DFT results

1. orthorhombic TiMoWSi₃ (Amm2, No. 38): MACE-MPA-0 (machine-learned potential) volume 14.2 Å³ per atom
2. trigonal NbTaC (P3m1, No. 156): revTPSS volume 13.9 Å³ per atom
3. rhombohedral TiPbY₂O₆ (R32, No. 155): MACE-MPA-0+D3(BJ) (machine-learned potential) volume 14.8 Å³ per atom
4. monoclinic GeSi₃ (C2/m, No. 12), -0.75% uniaxial strain along [100]: GFN1-xTB (tight binding) volume 22.4 Å³ per atom
5. AsSbSe2Te (R3m): SevenNet-0+D3(BJ) (machine-learned potential) volume 25.8 Å³ per atom
6. 2H-molybdenum ditelluride (P6₃/mmc, No. 194), +1.2% uniaxial strain along [1-100]: DFT (LDA) volume 24.2 Å³ per atom [measured: unstrained MoTe2 (P63/mmc): volume = 24.96 Å³/atom (diffraction)]
7. orthorhombic HZO (Cmmm, No. 65), -2% biaxial strain in the (001) plane: SevenNet-l3i5 (machine-learned potential) volume 12.7 Å³ per atom
8. YCd4PO4 (P4/mmm): DFT (LDA) volume 15.8 Å³ per atom
9. tetragonal Ti₂InCsO₆ (P4/mmm, No. 123): SevenNet-l3i5 (machine-learned potential) volume 12.5 Å³ per atom
10. monoclinic Cu₃Ni₂ (C2/m, No. 12), -4.5% biaxial strain in the (001) plane: PET-OMAD-S (machine-learned potential) volume 10.4 Å³ per atom
11. trigonal Ga₂InPAs₂ (P3m1, No. 156): DFT (LDA) volume 23.0 Å³ per atom
12. orthorhombic HgCdSSe (Pmm2, No. 25), +2.4% biaxial strain in the (001) plane: Stillinger-Weber (force field) volume 27.0 Å³ per atom